{"formula": "hexagonal ordered Ge1.5Si1.5P4", "sg": "P-6", "xc": "LDA", "calculated band gap [eV]": 0.00}
{"formula": "MgSiAs2", "sg": "Pna21", "xc": "HSE06@PBE", "calculated band gap [eV]": 2.00, "experimental value": "MgSiAs2 (I-42d): band gap 1.83 eV"}
{"formula": "NbMoSSe3", "sg": "P3m1", "case": "+2% uniaxial strain along [1-100], other dimensions held", "xc": "PBE+D3(BJ)", "calculated band gap [eV]": 0.00}
{"formula": "trigonal YGa2B3N6", "sg": "P3m1", "xc": "HSE06", "calculated band gap [eV]": 1.96}